| Formula | Symmetry | System | Functional | Remark | Result | experimental value |
|---|---|---|---|---|---|---|
| 3C-aluminum nitride | - | [111] axis strained uniaxially by +0.8% | MEAM (force field) | - | volume per atom 10.4 A^3/atom | unstrained AlN (P63mc): volume 10.43 Å³/atom (diffraction) |
| AgAl | No. 166 | [1-100] axis strained uniaxially by -3% | EAM (force field) | - | E_strain 5.210 meV per atom; uniaxial stress (+ tensile, − compressive) -3.387 GPa | - |
| RuFeO3 | No. 160 | - | PBE | - | volume per atom 12.8 A^3/atom | - |
| ScInGa2O6 | No. 156 | (0001) plane strained biaxially by -0.5% | PBEsol | - | average electron effective mass 0.24 mₑ | - |
| R8 germanium | No. 148 | -2.25% (11-20) biaxial strain, out-of-plane dimension fixed | PBEsol | - | average nearest-neighbor distance 2.451 Å; minimum first-shell distance around Ge 2.445 Å; largest Ge–ligand distance in the first coordination shell 2.513 Å | - |
| NiAl | C2/m | +2% biaxial strain in the (010) plane, other dimensions held | r²SCAN | - | average nearest-neighbor distance 2.472 Å; minimum first-shell distance around Ni 2.464 Å; largest Ni–ligand distance in the first coordination shell 2.797 Å | - |
| CuPt-ordered Ga0.5Al0.5As | - | - | CHGNet 0.3.0 (machine-learned potential) | without LO-TO splitting | highest-frequency Γ mode without LO–TO splitting 227 cm-1 | - |
| cobalt | No. 63 | - | MACE-MPA-0 (machine-learned potential) | - | volume per atom 11.5 A^3/atom | Co (Fm-3m): volume 11.13 Å³/atom (diffraction) |
| ordered Ge0.25Sn0.75 | No. 115 | - | PBE | - | enthalpy of formation 0.03 eV per atom | - |
| YScLa2O6 | No. 164 | - | MACE-MPA-0 (machine-learned potential) | - | lowest q = 0 optical phonon frequency ν_opt (minus sign if imaginary) -209.6 cm-1 | - |
| HfSn2Te3S2Se | - | 2D sheet | PBE | - | work function 5.46 eV | - |
| lanthanum lutetium oxide | No. 167 | - | vdW-DF2 | - | harmonic average of the effective mass of holes over crystal directions 0.899 mₑ | - |